Q: What does HSE06 give for InCsSiO4 (No. 44)?
A: The calculated direct band gap is 4.52 eV.

Q: What does HSE06 give for Mg2SrN2 (No. 164)?
A: The calculated direct band gap is 2.91 eV.

Task: estimate the HSE06 result for CdBa2As2 (No. 36).
Answer: calculated direct band gap 1.02 eV

Q: What does HSE06 give for lead zinc tungstate (Pb2ZnWO6) (No. 225)?
A: The calculated direct band gap is 3.88 eV.

Task: estimate the HSE06 result for Pb2K3F11 (No. 87).
Answer: calculated direct band gap 5.03 eV

Q: What does HSE06+D3 give for chalcopyrite zinc tin arsenide (No. 122)?
A: The calculated direct band gap is 0.91 eV, the mass density is 5.68 g/cm^3 and the formation energy with respect to competing phases is -68 meV per atom.
Experimentally, it has a band gap of 0.73 eV (chalcopyrite, 300 K) and a density of 5.53 g/cm³ (chalcopyrite, pycnometric).

Task: estimate the r2SCAN+rVV10 result for Na3ErCl6 (Fddd) (remark: 4f levels left out).
Answer: calculated direct band gap 5.81 eV

Q: What does HSE06 give for Sc2CuTlSe4 (No. 160)?
A: The calculated direct band gap is 2.16 eV.

Q: What does HSE06 give for indium(III) hydroxide (In(OH)3) (No. 161)?
A: The calculated direct band gap is 4.65 eV.
Experimentally, In(OH)3 (Im-3) has a band gap of 5.17 eV.

Q: What does HSE06 give for marcasite-type ruthenium diantimonide (No. 58)?
A: The calculated direct band gap is 0.91 eV.
As measured, it has a smallest direct gap of 0.79 eV (orthorhombic marcasite-type, single crystal, along c, infrared reflectivity).

Task: estimate the r2SCAN result for PaB2P2N7 (No. 31).
Answer: calculated direct band gap 1.59 eV

Q: What does HSE06 give for PbBr3 (No. 14)?
A: The calculated direct band gap is 2.78 eV.

Task: estimate the HSE06 result for AlHF2 (No. 5).
Answer: calculated direct band gap 7.16 eV

Task: estimate the HSE06 result for HfRaS3 (No. 221).
Answer: calculated direct band gap 1.87 eV

Q: What does HSE06 give for HgThAs2O8 (No. 82)?
A: The calculated direct band gap is 4.07 eV.

Task: estimate the HSE06 result for Ta2Zr2Ca3N8 (No. 5).
Answer: calculated direct band gap 2.24 eV